Simulation summary

| Compound | Symmetry | System | Theory | Remark | Result | experiment |
|---|---|---|---|---|---|---|
| hydrophilite (CaCl₂) | - | - | GW (G0W0@PBE) | - | theoretical band-gap energy 8.46 eV | band gap = 10.5 eV (single crystal, XPS and quantum yield) |
| Te₂W | - | 2D sheet, +3% uniaxial strain along a shortest lattice vector, other dimensions held | HSE06@PBE | - | theoretical min. direct gap 1.441 eV | - |
| O₅Sr₃V | I4/mcm | - | PBE+U | - | total magnetic moment per atom 0.00 Bohr magnetons per atom | - |
| La2ScFeO6 | P4/mmm | - | MACE-MPA-0 (machine-learned potential) | - | cell volume per atom 12.8 Å³ per atom | - |
| CsF₇Fe₂Rb₂ | I4/mmm | - | r²SCAN | - | largest local spin magnetic moment μ_spin 3.680 Bohr magnetons | - |
| tetragonal MoO₆Sr₂Zn | - | - | GGA-PBEsol | - | ρ 5.835 g cm⁻³; average nearest-neighbor distance 2.061 Å; lattice parameter along the a axis 5.543 Å; length of lattice vector c 8.012 Å; average Zn-site bond length (6 nearest neighbors) 2.077 Å | a = 5.587, c = 7.986 Å (diffraction) |
| InSe | F4̄3m | - | DFT-LDA | - | electronic DOS in a window of about ±0.2 eV centered on the Fermi energy 0.593 states/eV per atom; average band velocity magnitude at E_F 4.818 10⁵ m/s | - |
| FeGe₂LaPd | F222 | -0.8% biaxial strain in the (001) plane | GGA-PBE | - | electronic DOS in a window of about ±0.4 eV centered on the Fermi energy 0.750 states/eV per atom; largest local spin magnetic moment μ_spin 2.141 Bohr magnetons | - |
| InGaS2 | P-3m1 | +1.5% biaxial strain in the (0001) plane | GW (G0W0@PBE) | - | theoretical min. direct gap 1.574 eV | - |
| O₃SnZn | C2/m | - | SevenNet-0 (machine-learned potential) | without LO-TO splitting | highest optical phonon frequency at Γ 631 1/cm | - |
| AsBaCdF | P4/nmm | on the lattice of BaCdSbF | GGA-PBEsol | - | average nearest-neighbor distance 2.759 Å; average As-site bond length (4 nearest neighbors) 2.816 Å | - |
| CdLi₆O₄ | P4₂/nmc | - | GGA-PBE | - | cell volume per atom 10.1 Å³ per atom | - |
| O₄SiTi | Cmmm | +1% biaxial strain in the (001) plane | GW (G0W0@PBEsol) | - | theoretical min. direct gap 2.896 eV | - |
| Hf₂NbO₈Ti | P2 | +0.75% uniaxial strain along [010] | GGA-PBEsol | - | largest local spin magnetic moment μ_spin 0.421 Bohr magnetons; E_strained − E_unstrained 0.165 meV atom⁻¹; longitudinal stress in uniaxial tension (+) or compression (−) 0.840 GPa | - |
| ordered Ge₀.₁₂₅Si₀.₈₇₅ | R3m | - | GGA-PBEsol | - | cell volume per atom 20.3 Å³ per atom | - |
| ordered Sn₀.₂₅Ge₀.₅Si₀.₂₅ | Cm | - | PET-OMat-S (machine-learned potential) | - | cell volume per atom 25.8 Å³ per atom | - |